formula & space group & expt. & theory & cell volume per atom [Å3/atom] \\
\hline
Tl$_2$(BF$_4$)F & I-42m, no. 121 & - & DFT-r2SCAN & 18.4 \\
GaAl3O6 & Pmn21 & - & DFT-r2SCAN & 9.6 \\
BaMnCrF$_7$ (barium manganese chromium fluoride) & Imma, no. 74 & - & DFT-PBE & 17.4 \\
BaRh$_6$As$_4$ (barium rhodium arsenide) & I4/mmm, no. 139 & - & DFT-r2SCAN & 18.1 \\
BiCoO$_3$ (bismuth cobalt oxide) & R3, no. 146 & - & DFT-r2SCAN & 11.6 \\
BaFe$_2$O$_4$ (barium iron oxide) & Cmc2$_1$, no. 36 & volume = 15.40 Å³/atom (diffraction) & r2SCAN+U & 15.6 \\
KBiTi2O6 & P4/mmm & - & r2SCAN+U & 11.9 \\
NaIrS2 & P-3m1 & - & r2SCAN+rVV10 & 17.6 \\
tetragonal SnHgTl$_{2}$Te$_{4}$ & I$\bar{4}$2m & volume = 31.54 Å³/atom (175 K, diffraction) & DFT-PBEsol & 31.1 \\
VO (vanadium oxide) & C2/m, no. 12 & VO (Fm-3m): volume = 8.74 Å³/atom (diffraction) & r2SCAN+U & 10.7 \\
Ni$_5$Zr$_3$Te$_6$ (nickel zirconium telluride) & P1, no. 1 & - & r2SCAN+rVV10 & 22.4 \\
AlWCl$_8$ (aluminum tungsten chloride) & Cmcm, no. 63 & - & r2SCAN+U+rVV10 & 26.2 \\